Simulation summary

Compound  Space group  experiment  Functional  Remark  Theoretical electronic band gap [eV]
B3 beryllium telluride  -  band gap = 2.8 eV (indirect)  SCAN  -  2.2
arsenic monoselenide  P2<sub>1</sub>/c  As4Se4 (amorphous): optical gap = 1.55 eV (298 K, photon energy where absorption coefficient is about 8 cm-1, optical transmission)  HSE06  -  2.1
Ba2 Pd3 Si5  Ibam  -  HSE06  -  0.0
Pb6 S5  C2/m  -  HSE06 with spin-orbit coupling  -  0.0
Zn2VO4  Imma  -  r2SCAN+U  -  1.3
Ba3 Mg1 O4  Amm2  -  HSE06  -  2.8
yttrium oxytungstate  I-42m  -  HSE06  -  5.6
Mo1 Ta1 V1  Imma  -  r2SCAN  -  0.0
Ca5 Mn3 O24 Ti5 Y3  P1  -  r2SCAN  -  0.9
Li8Fe4O11  P1  -  PBE0  -  3.0
K2ZrO3  Pnma  -  HSE06  -  5.3
Ge1 S8 V4  F-43m  band gap = 0.3 eV (single crystal, dc resistivity)  HSE06  -  1.0
La5 N1 O2 S4  C2/m  -  HSE06  -  2.3
BaW2O6  C2/m  -  r2SCAN  -  1.6
P4 Si3  I-42m  -  r2SCAN  -  0.7
C2 La1 Li1 N4  P2<sub>1</sub>/m  -  HSE06  -  4.3
Ca1 I4 K2  Pbam  -  HSE06  -  4.8
antimonic oxide  C2/c  Sb2O5 (phase not stated): band gap = 3.0 eV (anodic passive film on the metal)  r2SCAN  -  1.4
Nd1 O1 Pb1  P4/nmm  -  HSE06  4f levels left out  0.0
Ba1 Lu2 O4  Pnma  -  HSE06  -  4.7
Li2 S3 Te1  P2<sub>1</sub>/c  optical gap = 1.95 eV (at an unstated temperature, from the optical absorption spectrum)  HSE06  -  1.8
Al2 Ba1 O7 Sb2  R32  -  HSE06  -  4.4
Al2 Ga1 N3  Cm  Al2 Ga1 N3 (alloy, P63mc): band gap = 4.87 eV (film, optical transmittance and reflectance)  G0W0 with spin-orbit coupling  -  5.2
C1 Hf1 In1 Nb1  P-3m1  -  r2SCAN  -  0.0